Compound	Space group	System	Theory	Remark	Result	experimental value
trigonal CdAs2O6	P-31m	at the lattice parameters of MnAs2O6	MS2	-	computed smallest direct gap 2.862 eV	-
ZrRu3C	Pm-3m	at 2 GPa	GGA-PBEsol	without LO-TO splitting	highest zone-center phonon 555 cm-1	-
rhombohedral Si3GeO8	R-3	(0001)-plane biaxial strain: -1.5%	CHGNet 0.3.0 (machine-learned potential)	-	volume 7.7 Å³/atom	-
PtSi	P213	-	r²SCAN	-	density of states within about 0.2 eV of the Fermi level 0.172 states/eV per atom	-
orthorhombic Ga4NPAs2	Pmm2	-	GFN1-xTB (tight binding)	doubtful: it relaxed to a cell whose proportions differ from the given one's by over 8%	volume 26.4 Å³/atom	-
tetragonal CoRuSi4	P4/mmm	under 12 GPa	GGA-PBE	-	lattice constant a 3.653 Å; lattice constant c 5.889 Å; density 5.755 g/cm³; mean distance to the nearest neighbour 2.290 Å; shortest distance from Ru to its first shell of neighbours 2.436 Å; longest distance from Ru to its first shell of neighbours 2.436 Å	-
trigonal AlBaSiH	P3m1	-	GGA-PBEsol	-	lattice constant a 4.307 Å; lattice constant c 5.085 Å; density 3.931 g/cm³; mean distance to the nearest neighbour 2.144 Å; shortest distance from H to its first shell of neighbours 1.750 Å; longest distance from H to its first shell of neighbours 1.750 Å	a = 4.309 Å (powder)
GaInSSe	-	two-dimensional (2D) nanosheet, strained +1% along both in-plane axes	LDA	-	hole mass (harmonic mean over directions) 0.278 m_e; energy relative to the unstrained cell 1.631 meV/atom; mean in-plane stress, positive in tension 0.822 N/m	-
hexagonal PbSi4C7	P-6	-0.75% [1-100] uniaxial strain	HSE06@PBE	-	computed band gap 0.72 eV	-
cubic SnNi4Lu	F-43m	-	GGA-PBEsol	-	lattice constant a 6.892 Å; density 10.72 g/cm³; mean distance to the nearest neighbour 2.574 Å; shortest distance from Ni to its first shell of neighbours 2.432 Å; longest distance from Ni to its first shell of neighbours 2.441 Å	a = 6.981 Å (diffraction)
trigonal MoHfCN	P3m1	-	GGA-PBEsol	-	density of states within about 0.2 eV of the Fermi level 0.351 states/eV per atom; mean Fermi velocity 3.610 10⁵ m/s	-
monoclinic ZrHfO4	P2_1/m	(010) plane strained biaxially by +2.4%, remaining dimensions unchanged	GGA-PBE	-	mean in-plane stress, positive in tension 7.292 GPa	-
monoclinic Al2Sc3YN6	C2	(001)-plane biaxial strain: -2%	GGA-PBE	-	volume 10.8 Å³/atom	-
orthorhombic Nb2ZrPb3O9	Cmmm	(001)-plane biaxial strain: +0.8%	PET-OMat-S (machine-learned potential)	-	volume 14.3 Å³/atom	-
monoclinic TiZrO4	Cm	(010)-plane biaxial strain: -2.4%	rigid-ion Morse (force field)	-	energy relative to the unstrained cell 19.38 meV/atom; mean in-plane stress, positive in tension -9.888 GPa	-
trigonal VWS3Se	P3m1	(0001)-plane biaxial strain: +1.6%	PBE+D3(BJ)	-	volume 18.1 Å³/atom	-
rhombohedral NbTaLi2S6	R3	-	GGA-PBEsol	-	formation energy -1.05 eV/atom	-
In2AlGaO6	Cm	-0.8% biaxial strain in the (001) plane	GGA-PBEsol	-	lattice constant a 11.98 Å; lattice constant b 3.143 Å; lattice constant c 5.992 Å; density 6.255 g/cm³; mean distance to the nearest neighbour 1.925 Å; shortest distance from Ga to its first shell of neighbours 1.825 Å	-
Mn5FeSi2	Amm2	-	SevenNet-0 (machine-learned potential)	doubtful: it relaxed to a cell whose proportions differ from the given one's by over 8%	shear modulus (Hill average) 44.06 GPa; Young's modulus (Hill average) 122.8 GPa; Poisson's ratio (Hill average) 0.394; longitudinal speed of sound in a polycrystal 5.913 km/s; transverse speed of sound in a polycrystal 2.473 km/s; elastic Debye temperature 372.9 K	-
trigonal PtSiCSn	P3m1	-	r²SCAN	doubtful: it includes the strain energy of another functional's geometry	formation energy 0.14 eV/atom	-
tetragonal AuBaTeF	P4/nmm	-	LDA	-	hole mass (harmonic mean over directions) 0.351 m_e	-
monoclinic Zn2GeSiN4	P2_1	(100)-plane biaxial strain: +3%	GGA-PBE	-	volume 11.6 Å³/atom	-
MnP-type PdGe	-	-	GGA-PBEsol	-	lowest optical phonon at the zone centre (negative if imaginary) 87.32 cm⁻¹	-
monoclinic NiPdFe2B4	Pm	-	LDA	doubtful	density of states within about 0.2 eV of the Fermi level 0.324 states/eV per atom	-
trigonal AlGaAs2	P3m1	under 20 GPa	GFN1-xTB (tight binding)	-	volume 18.9 Å³/atom	-
trigonal Sr3SiSe	P3m1	under 2 GPa	GGA-PBE	doubtful	hole mass (harmonic mean over directions) 0.424 m_e	-
rhombohedral TiKSe2	R3m	-	PET-OMat-S (machine-learned potential)	-	formation energy -1.18 eV/atom	-
cubic Fe	Im-3m	(001)-plane biaxial strain: -1.6%	GGA-PBE	-	magnetic moment 2.08 μB/atom	unstrained Fe (Im-3m): saturation moment per atom = 2.2 μB (bulk)
Bi2In2Co2O9	Pbam	-	PBE+U	-	largest spin moment on one atom 0.000 μB	-
MgCd2Zn3Se6	P31m	+1.2% uniaxial strain along [1-100]	PET-OMAD-S+D3(BJ) (machine-learned potential)	-	energy relative to the unstrained cell 0.523 meV/atom; uniaxial stress, positive in tension 0.584 GPa	-
ferroelectric CsH2PO4	-	(001)-plane biaxial strain: -2.4%	GGA-PBEsol	-	longest distance from P to its first shell of neighbours 1.569 Å; strain normal to the (001) plane 2.498 %	-
D022 Al3Ta	-	-	GGA-PBEsol	-	resistivity times mean free path, ρλ (in the basal plane) 56.12 10⁻¹⁶ Ω m²; resistivity times mean free path, ρλ (along c) 40.45 10⁻¹⁶ Ω m²	-